Computed values

compound  symmetry  system  method  remark  result  measured
LaYScAlO6  No. 82  -  GGA-PBEsol  -  average volume per atom 11.5 Å3/atom  -
CuNi3Fe8O16  No. 5  -  PBE+U  -  magnetization M 0.04 μ_B/atom  -
HfSiO4  No. 216  biaxially strained by +2% in the (111) plane  CHGNet 0.3.0 (machine-learned potential)  -  average volume per atom 23.5 Å3/atom  unstrained HfSiO4 (I41/amd): volume 10.73 Å³/atom (diffraction)
Mn2CoNi  No. 47  biaxially strained by -2% in the (001) plane  GGA-PBEsol  -  average volume per atom 10.3 Å3/atom  -
Pb3SnTe4  P4/mmm  -1.2% biaxial strain in the (001) plane  AM05  -  orientationally averaged effective hole mass (harmonic average) 0.059 m0; energy difference ΔE with respect to the unstrained lattice 4.049 meV atom⁻¹; mean in-plane stress (negative in compression) -1.692 GPa  -
SiO2  No. 181  biaxially strained by -1.2% in the (11-20) plane  Vashishta (force field)  -  energy difference ΔE with respect to the unstrained lattice 1.174 meV atom⁻¹; mean in-plane stress (negative in compression) -1.193 GPa  -
KCdSb  P4/nmm  +0.75% uniaxial strain along [110]  SevenNet-0+D3(BJ) (machine-learned potential)  -  lowest q = 0 optical phonon frequency ν_opt (minus sign if imaginary) 33.55 cm⁻¹  -
TiNbSi2  No. 65  biaxially strained by +1.2% in the (001) plane  GGA-PBEsol  -  unit cell dimension a 3.578 Å; unit-cell parameter b 4.538 Å; c-axis lattice parameter 7.426 Å; density ρ 5.425 g/cm^3; mean nearest-neighbour (NN) spacing 2.560 Å; minimum first-shell distance around Si 2.542 Å  -
SnSSe  Cm  -  GGA-PBEsol  -  density ρ 5.131 g/cm^3; mean nearest-neighbour (NN) spacing 2.621 Å; unit cell dimension a 12.85 Å; unit-cell parameter b 7.491 Å; c-axis lattice parameter 7.483 Å; conventional unit cell angle β 124.3 degrees  -
Ti3Ta3Al2C4  No. 164  biaxially strained by -1.2% in the (0001) plane  MACE-MPA-0 (machine-learned potential)  -  energy difference ΔE with respect to the unstrained lattice 5.161 meV atom⁻¹; mean in-plane stress (negative in compression) -5.454 GPa  -
Rb2LiMoF6  Fm-3m  on the lattice of Cs2LiMoF6  GGA-PBEsol  -  mean nearest-neighbour (NN) spacing 2.277 Å; mean Rb-site bond distance (CN = 12) 3.033 Å  -
VMoSe3S  No. 156  -  HSE06+D3(BJ)-ATM  -  largest on-site spin moment 1.131 Bohr magnetons  -
TiTaSi4  No. 38  biaxially strained by -0.75% in the (001) plane  GGA-PBEsol  -  maximum first-shell bond length around silicon 2.774 Å; lattice strain perpendicular to the (001) planes 0.713 %  -
CoAg  No. 156  biaxially strained by -1.5% in the (0001) plane  DFT-LDA  -  electronic DOS in a window of about ±0.2 eV centered on the Fermi energy 0.605 states/eV per atom; average vF 4.609 10⁵ m/s; spin polarisation in the vicinity of the Fermi level -47.16 %; largest on-site spin moment 1.631 Bohr magnetons  -
HfZr3O8  No. 21  biaxially strained by -1.5% in the (100) plane  DFT-LDA  without LO-TO splitting  highest Γ-point phonon frequency 814 cm⁻¹  -
PtCu3  No. 221  -  GGA-PBE  -  average volume per atom 13.0 Å3/atom  -
InGa2AlO6  No. 146  biaxially strained by -0.5% in the (0001) plane  HSE06@PBE  -  calculated min. direct gap 4.156 eV  -
CdZnSSe  No. 156  -1.6% uniaxial strain parallel to [0001]  r²SCAN  -  energy difference ΔE with respect to the unstrained lattice 1.890 meV atom⁻¹; stress along the uniaxial loading direction (positive for tension) -1.499 GPa  -
Ge2Si3  No. 12  (001) in-plane biaxial strain of +2.4%, no out-of-plane cell relaxation  PET-OMAD-S (machine-learned potential)  -  energy difference ΔE with respect to the unstrained lattice 13.10 meV atom⁻¹; mean in-plane stress (negative in compression) 3.962 GPa  -
InAuO  No. 67  biaxially strained by -2.25% in the (001) plane  MACE-MPA-0 (machine-learned potential)  -  energy difference ΔE with respect to the unstrained lattice 2.998 meV atom⁻¹; mean in-plane stress (negative in compression) -1.004 GPa  -
Ti3O5  No. 12  biaxially strained by -1% in the (100) plane  r²SCAN  doubtful  electronic DOS in a window of about ±0.4 eV centered on the Fermi energy 0.374 states/eV per atom  -
GeBr4  No. 215  biaxially strained by +4.5% in the (001) plane  r²SCAN+D3(BJ)  doubtful  me* 0.66 m0  -
YSc4N5  No. 166  -  PET-OMat-S (machine-learned potential)  -  average volume per atom 12.2 Å3/atom  -
YInAlN3  No. 107  -  PET-OMAD-S (machine-learned potential)  -  formation energy from the elements -0.83 eV/atom  -